Within DFT (PBE), Al (Fm-3m) is found to have an elastic constant C44 of 30.74 GPa. When it is measured, the C44 is 28.34 GPa (single crystal, 300 K). Within DFT (PBEsol), Fe (I4/mmm) (-0.5% (001) biaxial strain) is found to have a density of states within about 0.4 eV of the Fermi level of 1.299 states/eV per atom, a largest spin moment on one atom of 1.264 μB, an energy relative to the unstrained cell of 0.922 meV/atom and a mean in-plane stress, positive in tension of -2.780 GPa. As measured, unstrained Fe (fcc, Fm-3m) has an ordered moment of 0.7 μB (for Fe, metastable fcc phase). Within GFN1-xTB (tight binding), InGaN₂ (P3m1) ([112̄0] axis strained by -1.5%, remaining dimensions unchanged) is found to have a lowest optical phonon at the zone centre (negative if imaginary) of 78.25 cm⁻¹. Mn₂FeCo (Pmm2) was studied in MEAM (force field), where its volume equals 12 Å³ per atom. MnP-type CrAs was studied in DFT (PBEsol), where its volume equals 15 Å³ per atom. When CrAs (Pnma) is measured, the volume is 15.57 Å³/atom (diffraction). Pb₄S₃Se (R3̄m) ([0001] axis strained by -2.4%, remaining dimensions unchanged) was studied in DFT-LDA (remark: without LO-TO splitting), where its highest zone-center phonon equals 240 cm⁻¹. Within GLLB-SC, MgHgZn₂S₄ (P3m1) is found to have a theoretical band gap of 2.0 eV. Within DFT-LDA, AgCu₅Sn₂ (Pm) (uniaxial strain ∥ [001]: +2.4%) is found to have a density of states within about 0.2 eV of the Fermi level of 0.247 states/eV per atom, an energy relative to the unstrained cell of 1.500 meV/atom and a uniaxial stress, positive in tension of 1.530 GPa. Within DFT (PBEsol), Mn3PtN (P-4m2) is found to have a lattice constant a of 3.851 Å, a lattice constant c of 3.814 Å, a density of 10.98 g/cm³, a mean distance to the nearest neighbour of 2.061 Å, a shortest distance from N to its first shell of neighbours of 1.907 Å and a longest distance from N to its first shell of neighbours of 1.928 Å. Mg₂AuIn (Pmm2) was studied in DFT (PBE), where its density of states within about 0.2 eV of the Fermi level equals 0.327 states/eV per atom and its mean Fermi velocity equals 9.947 10⁵ m/s. SiC₃ (R3m) (ε_biax = +1.5% in the (0001) plane, all other strains zero) was studied in PBE0@PBE, where its theoretical band gap equals 3.2 eV. Within DFT (r2SCAN), InCuO (Cmme) (remark: doubtful: the average over energy may be far from the value at the Fermi level itself, and can even change the other way) is found to have a density of states within about 0.4 eV of the Fermi level of 0.147 states/eV per atom. Within PBE+D3, ZnPbPAs (P3m1) is found to have a theoretical band gap of 0.0 eV. Within mBJ, trirutile MgTa₂O₆ is found to have a theoretical band gap of 4.1 eV. When it is measured, the optical gap is 4.28 eV (at an unstated temperature, from the absorption edge in transmission, on a single crystal). Within DFT (PBE), Ga₂InP₂Sb (P3m1) is found to have a shear modulus (Hill average) of 33.13 GPa, a Young's modulus (Hill average) of 83.18 GPa, an elastic constant C11 of 104.8 GPa, an elastic constant C12 of 34.63 GPa, an elastic constant C13 of 27.82 GPa and an elastic constant C33 of 120.2 GPa. Within DFT (r2SCAN), W₅Ge₃ (P6₃/mcm) (ε_biax = +2.25% in the (0001) plane, all other strains zero) is found to have a theoretical band gap of 0.0 eV. Within PW91, NiCu (Pm3̄m) (at p = 12 GPa) is found to have a magnetic moment of 0.0 μB per atom. HfTa₃Si₄ (Pmm2) (at p = 10 GPa) was studied in DFT (r2SCAN), where its density of states within about 0.2 eV of the Fermi level equals 0.367 states/eV per atom. Within DFT (r2SCAN), Ba₂ScNbO₆ (P4/mmm) (at p = 7.5 GPa) is found to have a lattice constant a of 4.058 Å, a lattice constant c of 8.161 Å, a density of 6.284 g/cm³, a mean distance to the nearest neighbour of 2.146 Å and a mean distance from the Sc site to its 6 nearest neighbours of 2.071 Å. Within PET-MAD-S 1.6 (machine-learned potential), Pd₈PI (P4̄) ([110] axis strained by +2%, remaining dimensions unchanged) is found to have an energy relative to the unstrained cell of 3.570 meV/atom and a uniaxial stress, positive in tension of 3.412 GPa. Within DFT (PBEsol), GaBNSb (R3m) (at p = 12 GPa) is found to have a density of states within about 0.2 eV of the Fermi level of 0.148 states/eV per atom. TaCrC₂ (P4/mmm) was studied in PET-OMat-S (machine-learned potential), where its shear modulus (Hill average) equals 156.7 GPa, its Young's modulus (Hill average) equals 387.4 GPa, its elastic constant C11 equals 444.5 GPa, its elastic constant C12 equals 190.0 GPa, its elastic constant C13 equals 96.68 GPa and its elastic constant C33 equals 544.2 GPa. Within vdW-DF, Mg₂CdSnS₄ (Pmm2) is found to have a volume of 28 Å³ per atom. Within DFT (PBE), Ti₃Zn₅ (P4/mmm) (remark: doubtful: it includes the strain energy of another functional's geometry) is found to have a formation energy of -0.2 eV per atom.